SiNCl (Pca21); r2SCAN with spin-orbit coupling; r²SCAN band gap including spin–orbit coupling: 6.01 eV
Cs₆MgS₄ (P6₃mc); r2SCAN with spin-orbit coupling; r²SCAN band gap including spin–orbit coupling: 2.24 eV
LaWN3 (R3c); r2SCAN with spin-orbit coupling; r²SCAN band gap including spin–orbit coupling: 1.31 eV [lab value: band gap 1.2 eV (powder)]
HgZn₂Te₃ (Cc); r2SCAN with spin-orbit coupling; r²SCAN band gap including spin–orbit coupling: 0.74 eV